Calculated properties

Q: What does PBEsol give for TiNbSi₂ (Cmmm) (-2.4% (001) biaxial strain)?
A: The atomic volume is 15 Å^3/atom.

Q: What does PBEsol give for BST50 (BaSrTi₂O₆) (Pm) (+1.6% (100) biaxial strain)?
A: The atomic volume is 13 Å^3/atom.

Task: estimate the MACE-MPA-0 (machine-learned potential) result for NbV (Cmmm) (+2.4% (010) biaxial strain).
Answer: atomic volume 16 Å^3/atom

Task: estimate the PBEsol result for Li2PtGa (F-43m) (+3% biaxial strain in the (110) plane).
Answer: atomic volume 14 Å^3/atom
In the lab, unstrained Li2PtGa (F-43m) shows a volume of 13.97 Å³/atom (diffraction).

Q: What does Stillinger-Weber (force field) give for Zn₂SSe (P6₃mc)?
A: The atomic volume is 21 Å^3/atom.

Q: What does PBE give for ScHfCo₂ (P4/mmm) (33% unlike-species pairs, P4/mmm ordering)?
A: The atomic volume is 16 Å^3/atom.

Task: estimate the PBEsol result for Pb₃Sn₂O₇ (I4/mmm) (external pressure of 5 GPa).
Answer: atomic volume 14 Å^3/atom

Task: estimate the PBE result for δ′-niobium nitride (P6₃/mmc).
Answer: atomic volume 11 Å^3/atom
When NbN (P63/mmc) is measured, the volume is 10.55 Å³/atom (diffraction).